Q: What does PBEsol give for the neutral point defect Si_V in VTi3Si4 [Pmmm, No. 47] (32-atom cell)?
A: The mean outward NN displacement Δr around the defect is 0.021 Å and the largest host-atom relaxation distance is 0.175 Å.

Q: What does HSE06 give for Na5Cl4Br [R-3m, No. 166]?
A: The calculated largest energy gap near the Fermi level is 5.589 eV and the calculated occupied-unoccupied gap is 5.589 eV.

Task: estimate the vdW-DF-C09 result for a sheet of NbSn3S8 [P-3m1, No. 164] (2 layers) (remark: doubtful: the cells may differ in a second way, such as a distortion that only some of them made, so their differences needn't come from the stated change).
Answer: near-Fermi-level density of states (DOS, window half-width ≈ 0.2 eV) 0.329 states/eV per atom

Task: estimate the HSE06@PBE result for Na3Li3Sb2(11-20) surface [P3m1, No. 156] (10.1 Å film).
Answer: ionization potential 3.72 eV

Task: estimate the PBEsol result for the neutral point defect V_Ge in pyrite-type GeO2 (24-atom cell).
Answer: calculated largest energy gap near the Fermi level 0.730 eV and calculated occupied-unoccupied gap 0.000 eV
Measurements on undoped GeO2 (rutile, P42/mnm) find a band gap of 4.68 eV (10 K, optical absorption).

Q: What does LDA give for Nb2AsP(100) surface [Imm2, No. 44] (8.4 Å film)?
A: The work function Φ is 4.84 eV.

Task: estimate the HSE06@PBE result for the (11-20) surface of InGaP2 [P3m1] (6.1 Å film).
Answer: calculated band-gap energy 1.76 eV
In experiments on bulk InGaP2 (alloy, F-43m), the band gap is 1.9 eV (295 K).

Q: What does PBE+D3(BJ) give for a sheet of CuTe2Cl [P2_1/c, No. 14] (1 layer)?
A: The CBM depth below vacuum is 4.16 eV.

Q: What does PBEsol give for AuCu3Sn4 [C2/m, No. 12]?
A: The unit-cell parameter a is 12.49 Å, the cell length b is 4.194 Å, the unit cell dimension c is 7.221 Å, the theoretical density is 9.252 g cm⁻³, the ⟨dNN⟩ is 2.590 Å and the ∠(a, c) of the conventional cell is 125.1 deg.

Q: What does PBE0 give for Pb4SnTe2S3 [C2/m, No. 12] (remark: doubtful: it includes the strain energy of another functional's geometry)?
A: The energy relative to the composition-weighted average of Pb4SnTe5 and Pb4SnS5 in their C2/m forms is 36.32 meV/atom.

Q: What does HSE06@PBE give for a sheet of AsSbSe2Te [R3m, No. 160] (1 layer)?
A: The calculated band-gap energy is 1.28 eV.

Q: What does r²SCAN give for Hf4S5ClSe2 [P3m1, No. 156] (middle pair) (remark: doubtful: it includes the strain energy of another functional's geometry)?
A: The pair association energy (negative favors association) is -0.010 eV.

Q: What does LDA give for a neutral Te vacancy in MoSeTe [P-3m1] (24-atom cell)?
A: The calculated occupied-unoccupied gap is 0.000 eV.

Task: estimate the PBEsol result for HfTiSi2(010) surface [Pmc2_1, No. 26] (15.3 Å film).
Answer: near-Fermi-level density of states (DOS, window half-width ≈ 0.2 eV) 0.609 states/eV per atom

Task: estimate the PBEsol result for a (11-20) film of Y2C (about 7 Å thick, with Ti for the outermost Y).
Answer: magnetic moment per atom 0.17 Bohr magnetons per atom

Q: What does HSE06 give for SrBiO2Br(100) surface [Cmcm, No. 63] (5.9 Å film)?
A: The calculated band-gap energy is 3.57 eV.

Q: What does PBE give for the (001) surface of rutile VO2 [P42/mnm] (4.3 Å film)?
A: The specific surface energy is 1.41 J m⁻².

Task: estimate the r²SCAN result for BaNiS2(100) surface [P4/nmm, No. 129] (4.4 Å film).
Answer: near-Fermi-level density of states (DOS, window half-width ≈ 0.2 eV) 0.515 states/eV per atom

Q: What does revPBE give for Cd substituting for Cu in Ca2CuGe [Amm2] (16.7% Cd)?
A: The near-Fermi-level density of states (DOS, window half-width ≈ 0.4 eV) is 0.609 states/eV per atom.

Task: estimate the PBE result for the (110) surface of Na2LiGaAs2 [Cmce] (13.9 Å film).
Answer: CBM depth below vacuum 3.40 eV

Q: What does WC give for the neutral point defect V_Se (next to 3 Fe and 3 Mn) in Mn2FeSSe2 [P3m1, No. 156] (24-atom cell, from the pure elements) (remark: doubtful: it includes the strain energy of another functional's geometry)?
A: The ΔEf is 2.14 eV.

Q: What does PBE give for the point defect B_Si in ZnSiO3 [R32, No. 155] (1 in 8)?
A: The total spin moment per cell is 0.999 Bohr magnetons and the maximum local spin moment is 0.148 Bohr magnetons.

Q: What does rev-vdW-DF2 give for LaRhSi3(100) surface [I4mm, No. 107] (4.2 Å film)?
A: The work function Φ is 4.32 eV.

Task: estimate the PBEsol result for the point defect Li_Be in wurtzite BeO [P6_3mc, No. 186] (under +2.4% of biaxial strain in the (0001) plane, 6.25% Li) (remark: doubtful: the moment doesn't fit the electron count, so bands are partly filled on this k-mesh).
Answer: total spin moment per cell 0.841 Bohr magnetons and maximum local spin moment 0.123 Bohr magnetons

Q: What does PBE give for the point defect F_O (6-fold site) in BaSrTi2O6 [R3m, No. 160] (8.33% F)?
A: The unit-cell parameter a is 5.690 Å, the unit cell dimension c is 13.88 Å, the average distance from the dopant site to its nearest neighbor is 2.226 Å and the atomic volume change ΔΩ/Ω0 is -0.261 %.

Q: What does PBEsol give for In3GaP2As2(010) surface [Cm, No. 8] (4.2 Å film)?
A: The specific surface energy is 0.52 J m⁻².

Task: estimate the CHGNet 0.3.0 (machine-learned potential) result for FeB-type YNi.
Answer: volume 20.2 Å³/atom
Experimentally, it has a volume of 20.34 Å³/atom (diffraction).

Q: What does PBEsol give for the (110) surface of AgNiCuAl [P4mm] (8.2 Å film)?
A: The work function Φ is 4.60 eV.

Q: What does r2SCAN+rVV10 give for L12 Ni3Pt [Pm-3m, No. 221]?
A: The electron spin polarization in an energy window around EF is -70.55 %, the maximum local spin moment is 0.899 Bohr magnetons and the mixing energy relative to Pt and Ni in the Fm-3m structure is -86.44 meV/atom.

Task: estimate the WC result for wurtzite AlP.
Answer: calculated band-gap energy 1.83 eV
As measured, AlP (phase not stated) has a band gap of 2.45 eV (approximate).

Task: estimate the PBEsol result for rutile-type SiO2(001) surface (5.4 Å film).
Answer: ionization potential 7.59 eV
Measurements on SiO2 (amorphous) find an ionisation energy of 9.4 eV.

Task: estimate the PBE result for CoPt2Ni(110) surface [Pmmm, No. 47] (8.7 Å film).
Answer: work function Φ 5.25 eV